r²SCAN predicts that Mn2NpSi2 (space group I4/mmm) has a site magnetic moment (max.) of 3.67 μB, a saturation magnetisation μ_0M_s of 0.00 T, an abs(P(EF)) of 0.0 % and an energy of the lowest non-ferromagnetic order relative to the ferromagnetic state of -195 meV per magnetic atom.

r2SCAN+U predicts that Li3Mn2O12P3 (space group P-1) has a site magnetic moment (max.) of 3.39 μB, a saturation magnetisation μ_0M_s of 0.00 T and an energy of the lowest non-ferromagnetic order relative to the ferromagnetic state of -2 meV per magnetic atom.

GGA-PBE gives K3CoS3 (space group C2/m) a site magnetic moment (max.) of 2.39 μB, a saturation magnetisation μ_0M_s of 0.00 T and an energy of the lowest non-ferromagnetic order relative to the ferromagnetic state of -35 meV per magnetic atom.

r2SCAN+U gives FeLiO2 (space group R-3m) a site magnetic moment (max.) of 0.93 μB and a saturation magnetisation μ_0M_s of 0.35 T. Experiment gives FeLiO2 (tetragonal, I41/amd) an ordered moment of 4.5 μB (for Fe, 77 K).

r²SCAN predicts that AsGdPt (space group P63/mmc) has a site magnetic moment (max.) of 7.06 μB, a saturation magnetisation μ_0M_s of 1.34 T, an abs(P(EF)) of 34 % and an energy of the lowest non-ferromagnetic order relative to the ferromagnetic state of 8 meV per magnetic atom.

r²SCAN gives Mn2Sb2Yb (space group P-3m1) a site magnetic moment (max.) of 4.21 μB, a saturation magnetisation μ_0M_s of 0.00 T, an abs(P(EF)) of 0.0 % and an energy of the lowest non-ferromagnetic order relative to the ferromagnetic state of -218 meV per magnetic atom. In the lab, it shows an ordered moment of 3.6 μB (trigonal CaAl2Si2-type, for Mn, neutron diffraction).

r2SCAN+U gives Cs3NiO5Se (space group P-1) a site magnetic moment (max.) of 0.78 μB, a saturation magnetisation μ_0M_s of 0.00 T and an energy of the lowest non-ferromagnetic order relative to the ferromagnetic state of -5 meV per magnetic atom.

r²SCAN gives Co4SnZr3 (space group Im-3m) a site magnetic moment (max.) of 1.39 μB, a saturation magnetisation μ_0M_s of 0.37 T, an abs(P(EF)) of 77 % and an energy of the lowest non-ferromagnetic order relative to the ferromagnetic state of 88 meV per magnetic atom.